Bi1 Li1 O6 Si2 (space group C2/c, No. 15) / r2SCAN with independent particles and HSE06's gap, at long wavelengths / long-wave birefringence by independent particles: 0.078 / long-wave refractive index by independent particles: 1.83
As1 Cd1 P1 Sn1 (space group I2₁2₁2₁, No. 24) / r2SCAN with independent particles and HSE06's gap, at long wavelengths / long-wave birefringence by independent particles: 0.048 / long-wave refractive index by independent particles: 3.36
Gd2TiO5 (space group Pnma) / r2SCAN+U with independent particles and r2SCAN+U's gap, at long wavelengths / long-wave birefringence by independent particles: 0.020 / long-wave refractive index by independent particles: 2.11
K2 Se4 Zn3 (space group Ibam, No. 72) / r2SCAN with independent particles and HSE06's gap, at long wavelengths / long-wave birefringence by independent particles: 0.049 / long-wave refractive index by independent particles: 2.23
orthorhombic perovskite LaScO₃ / r2SCAN with independent particles and HSE06's gap, at long wavelengths / long-wave birefringence by independent particles: 0.035 / long-wave refractive index by independent particles: 2.04 [expt.: LaScO3 (Pnma): refractive index = 2.11 (film, ellipsometry at 400 nm)]
Cu1 In1 Se4 Zn2 (space group I4̄2m, No. 121) / r2SCAN+rVV10 with independent particles and HSE06's gap, at long wavelengths / long-wave birefringence by independent particles: 0.042 / long-wave refractive index by independent particles: 2.67
Al1 Cd1 Sb1 Te1 (space group R3m, No. 160) / r2SCAN with independent particles and HSE06's gap, at long wavelengths / long-wave birefringence by independent particles: 0.065 / long-wave refractive index by independent particles: 2.92
CuV2O6 (space group P-1) / r2SCAN+U with independent particles and r2SCAN+U's gap, at long wavelengths / long-wave birefringence by independent particles: 0.270 / long-wave refractive index by independent particles: 2.39
Ge1 O4 Ti1 (space group Cmmm, No. 65) / r2SCAN with independent particles and HSE06's gap, at long wavelengths / long-wave birefringence by independent particles: 0.158 / long-wave refractive index by independent particles: 2.20
Ga1 O6 Y3 (space group Cmc2₁, No. 36) / r2SCAN with independent particles and HSE06's gap, at long wavelengths / long-wave birefringence by independent particles: 0.033 / long-wave refractive index by independent particles: 1.91
Cu2 Se3 Si1 Te1 Zn1 (space group Cm, No. 8) / r2SCAN+rVV10 with independent particles and HSE06's gap, at long wavelengths / long-wave birefringence by independent particles: 0.121 / long-wave refractive index by independent particles: 2.86